DFT results

## trigonal Cs4IrPtF12 (cesium iridium platinum fluoride) (space group P-3m1)
SevenNet-l3i5 (machine-learned potential) results
ΔEf: -2.23 eV/atom

## monoclinic intermetallic Hg3Sn (space group C2/m)
PET-OMAD-S (machine-learned potential) results
ΔEf: -0.01 eV/atom

## orthorhombic perovskite RbNbO3, (001) in-plane biaxial strain of -1.5%
DFT-PBEsol results
longest O–neighbour distance in the first coordination sphere: 1.978 Å
ε⊥ (normal to the (001) plane): 0.931 %

## Fe5Co2 (space group C2/m)
DFT-PBE results
remark: doubtful: it includes the strain energy of another functional's geometry
ΔEf: -0.01 eV/atom

## MgWO4 (space group Cmcm)
DFT-PBEsol results
softest optical mode frequency at q = 0 (negative if unstable): 87.92 cm^-1

## willemite-II Si3N4 (space group I-43d)
rSCAN results
mean atomic volume: 9.5 Å³/atom
lab value: Si3N4 (P63/m): volume = 10.42 Å³/atom (diffraction)

## trigonal NbReS2Se2 (space group P3m1)
PBE+D3(BJ) results
mean atomic volume: 19.0 Å³/atom

## orthorhombic Sn2Si3 (tin silicide) (space group Imm2), [100], [001] shear strain component = +0.75%
DFT-r2SCAN results
mean density of states in a window of roughly ±0.2 eV centred on EF: 0.051 states/eV per atom

## ScInGa2S6 (space group P-3m1)
DFT-HSE06 results
remark: doubtful: the result may owe much to the strain of another method's geometry
theoretical bandgap: 0.93 eV

## monoclinic Hg2CdTe3 (mercury cadmium telluride) (space group C2), (001) in-plane biaxial strain of +2.4%
DFT-PBE results
longest Hg–neighbour distance in the first coordination sphere: 2.726 Å
ε⊥ (normal to the (001) plane): -1.323 %

## monoclinic Pt2ZnCoO4 (platinum zinc cobalt oxide) (space group P2/m), (100) in-plane biaxial strain of -1%
DFT-PBE results
mean atomic volume: 11.1 Å³/atom

## monoclinic CuMn2BiSe4 (copper manganese bismuth selenide) (space group Cm)
DFT (LDA) results
magnetization M: 0.00 μB per atom